| Crystal | Space group | Case | Method | Remark | VBM depth below vacuum [eV] | measured |
|---|---|---|---|---|---|---|
| trigonal CaP2Zn2(11-20) surface | P-3m1, No. 164 | 4.0 Å thick layer | DFT-PBEsol | - | 4.61 | CaP2Zn2 (P-3m1): ionisation energy = 5 eV (powder, photoelectron yield spectroscopy) |
| rhombohedral ordered Mg0.5Zn0.5O(10-10) surface | R-3m, No. 166 | 5.3 Å thick layer | DFT-PBE | - | 4.84 | - |
| monoclinic PtSe4Sn | C2/m, No. 12 | free-standing 2D crystal, 2-layer | vdW-DF | - | 5.78 | - |
| magnesium metastannate | - | (0001) surface slab, slab thickness of about 10 Å | DFT-PBE | - | 6.09 | - |
| reidite (zirconium silicate) | I41/a, No. 88 | (0 0 1) facet, 5.2 Å thick layer | DFT-PBE | - | 7.49 | - |
| zinc oxide(10-10) surface | - | 11.4 Å thick layer | PBE+D3(BJ) | - | 5.81 | ionisation energy = 7.82 eV ((10-10) face) |
| Cd2AsCl | P3m1 | (11-20) surface, 6.7 Å film | PBEsol+D3(BJ) | - | 5.25 | - |
| monoclinic BiSb3Se3Te3 | Pm, No. 6 | free-standing 2D crystal, 2-layer | HSE06@PBE | doubtful | 4.72 | - |
| InGaS2 | Pmn21 | (100) surface, 3.8 Å film | HSE06@PBE | - | 6.11 | - |
| orthorhombic tantalum pentoxide(0 1 0) surface | Cmmm, No. 65 | 6.5 Å thick layer | HSE06@PBE | - | 6.83 | - |
| CdHgSSe | P3m1 | (11-20) surface, 8.5 Å film | DFT (LDA) | - | 6.03 | - |
| orthorhombic hafnium silicate(0 1 0) surface | Cmmm, No. 65 | 9.8 Å thick layer | rSCAN | - | 7.10 | - |
| BC8 germanium(1 1 0) surface | - | d_slab = 4.9 Å, hydrogen termination | PBEsol+D3(BJ) | - | 4.79 | - |
| SnZnTe2 | R3m | sheet, 2 layers | r2SCAN+rVV10 | doubtful | 5.90 | - |
| ordered Sn0.5Ge0.5Te0.75Se0.25 | - | free-standing 2D crystal | DFT-PBE | doubtful | 4.48 | - |
| zincblende mercury selenide(1 1 0) surface | F-43m, No. 216 | 6.7 Å thick layer | DFT-PBE | - | 5.35 | HgSe (F-43m): ionisation energy = 5.8 eV (photoelectric threshold) |
| BiSb3Se6 | - | free-standing 2D crystal | HSE06@PBE | - | 5.72 | - |
| 2H-gallium antimonide(10-10) surface | - | 11.2 Å thick layer | PBEsol+D3(BJ) | - | 4.39 | GaSb (F-43m): ionisation energy = 4.8 eV (photoemission threshold) |
| orthorhombic germanium diselenide(0 1 0) surface | Fdd2, No. 43 | 21.3 Å thick layer | PBE+D3 | - | 5.78 | - |
| tetragonal ordered Al0.5Ga0.5N(1 0 0) surface | P-4m2, No. 115 | 14.1 Å thick layer | DFT-PBEsol | - | 5.72 | - |
| silicon(1 1 1) surface | - | d_slab = 15.7 Å, hydrogen termination | DFT-r2SCAN | - | 4.88 | - |
| rhombohedral ordered AlP0.6As0.4(11-20) surface | R3m, No. 160 | 7.9 Å thick layer | DFT-PBE | - | 5.57 | - |
| PbSe2Sn | - | free-standing 2D crystal | HSE06@PBE | doubtful | 4.13 | - |
| orthorhombic aluminum oxychloride | Pmmn, No. 59 | free-standing 2D crystal, 2-layer | PBE+D3(BJ) | - | 7.85 | - |